- trigonal FeCoSi (P3m1, No. 156), biaxially strained by -1% in the (11-20) plane: DFT-r2SCAN theoretical E_gap 0.00 eV
- Pb2CdSTe2 (I4/mmm): DFT-HSE06 theoretical E_gap 0.54 eV
- orthorhombic CaYCo2Ga (Imm2, No. 44): DFT-PBEsol ΔEf -0.24 eV per atom
- rhombohedral LiVO3 (R-3, No. 148): DFT-PBEsol median of the energy distribution of optical transitions 5.010 eV
- rhombohedral AsSbSeTe2 (R3m, No. 160): PET-OMat-S+D3(BJ) (machine-learned potential) C44 24.03 GPa, polycrystalline Poisson's ratio ν (Hill average) 0.291
- tetragonal Mn6ZnSnN2 (P4/mmm, No. 123): mTASK magnetization M 2.44 μB/atom
- FeGeAl (I4mm): DFT-PBEsol mean atomic volume 13.0 Å^3/atom
- trigonal ordered MoSe0.25Te1.75 (P3m1, No. 156), under biaxial strain of -3.6% in the (0001) plane, other dimensions fixed: r²SCAN+rVV10 average distance from each atom to its closest neighbor 2.669 angstrom, minimum distance from Te to its nearest neighbors 2.694 angstrom, maximum distance from Te to its first-shell neighbors 2.703 angstrom
- BaSbAs (P21/m): DFT-HSE06 theoretical E_gap 0.00 eV
- trigonal UCu2P2 (P-3m1, No. 164): DFT-PBEsol mean atomic volume 16.2 Å^3/atom
- triclinic C4H4N2O3 (P-1, No. 2), at a pressure of 6 GPa: r²SCAN+D3(BJ) mean atomic volume 7.4 Å^3/atom [measured: C4H4N2O3 (P-1) at ambient pressure: volume = 9.08 Å³/atom (150 K, diffraction)]
- orthorhombic InSb (Pmna, No. 53), -1.5% axial strain in the [001] direction: v2-sregTM DOS near EF (about ±0.4 eV) 0.523 states/eV per atom